Computed values

[MEAM (force field)] (100)-oriented NiFe surface in C2/m, 16.2 Å film: surface energy = 1.94 J m-2
[MACE-MPA-0 (machine-learned potential)] Ca₃MgF₈ in Pm3̄m: Γ-point frequency of the computational cell's topmost phonon branch = 394.6 cm⁻¹
[LDA] InGaAl₄N₆ in Cm: calculated largest spacing between adjacent energy levels near the Fermi level = 2.336 eV, calculated HOMO-LUMO energy gap ΔE_HL = 2.336 eV
[SevenNet-l3i5 (machine-learned potential)] alpha-BiB₃O₆, neutral O-site vacancy (site 1 of 3), 30-atom cell, from the pure elements: formation enthalpy = 5.84 eV
[r2SCAN+rVV10] Sb4SeSTe4 in Pm: E_form = -0.16 eV atom⁻¹
[TPSS] Hf₃ZrC₂N₂ in I4/mmm, substitutional S impurity at the N site, 1 in 8: average DOS within approximately ±0.4 eV of the Fermi level = 0.224 states/eV per atom
[GGA-PBEsol] SiO2 in P6422: V/N = 13.9 Å3/atom; vs lab value: volume = 13.23 Å³/atom (diffraction)
[GFN1-xTB (tight binding)] Sn in Cmcm: V/N = 34.5 Å3/atom; vs lab value: Sn (I41/amd): volume = 27.05 Å³/atom (diffraction)
[LDA] Ta2WReS8 in Pmm2, neutral S vacancy (next to 2 Ta and 1 W), 24-atom cell: average DOS within approximately ±0.4 eV of the Fermi level = 0.196 states/eV per atom
[HSE06@PBE] (112̄0)-oriented Ga₂AlSb₃ surface in P3m1, 6.6 Å film: calculated band gap = 0.59 eV
[r2SCAN+D3(BJ)] InGaS2 in P-6m2, neutral In vacancy, 32-atom cell: average outward breathing displacement of the defect's nearest neighbours = -0.779 angstrom, greatest distance moved by any host atom = 1.347 angstrom
[GGA-PBEsol] Lu₃Pt₂NiBi₃ in Imm2: K_0 = 101 GPa
[GGA-PBE] tetragonal scheelite BiVO₄ in I4₁/a: calculated band gap = 2.01 eV
[optB88-vdW] WMoS₂Se₂ in P6̄m2, neutral S self-interstitial, 24-atom cell: calculated largest spacing between adjacent energy levels near the Fermi level = 0.369 eV, calculated HOMO-LUMO energy gap ΔE_HL = 0.369 eV; vs lab value: WMoS2Se2 (alloy, P63/mmc): optical gap = 1.74 eV (nanostructure, UV-Vis absorbance)
[r²SCAN] (010)-oriented Ga₃Sb₂P surface in Imm2, 18.7 Å film: electron affinity (EA) = 4.20 eV
[HSE06@PBE] HfZrSe4 in P21/m: calculated band gap = 0.92 eV
[r²SCAN] K5BaSrSb3 in I-4m2: CBM effective mass = 0.21 mₑ
[WC] bcc Li, neutral Li self-interstitial, 32-atom cell: average DOS within approximately ±0.4 eV of the Fermi level = 0.467 states/eV per atom
[rev-vdW-DF2] SnBiSbTe₄ in R3m (remark: doubtful: the gap is so narrow that the bands may be inverted): orientationally averaged effective hole mass (harmonic average) = 0.065 mₑ
[GGA-PBEsol] rutile TiO2 in P42/mnm, (001) surface, 5.9 Å film: calculated band gap = 2.71 eV; vs lab value: bulk TiO2 (rutile, P42/mnm): band gap = 3.01 eV
[PBE+D3(BJ)] BaZrTe6 in Amm2, sheet, 1 layer: E_form = -0.63 eV atom⁻¹
[MACE-MPA-0+D3(BJ) (machine-learned potential)] BiSbSeTe₂ in R3m, free-standing 2D crystal, 1 layer: energy of cleavage = 0.46 J m-2
[GGA-PBEsol] Zr₄CN₃ in P2/m, substitutional Se impurity at the N site (site 1 of 3), 1 in 12: substitutional energy = 3.68 eV
[r2SCAN+D3(BJ)] BiSbTe3 in R-3m (remark: doubtful: it includes the strain energy of another functional's geometry): E_form = -0.19 eV atom⁻¹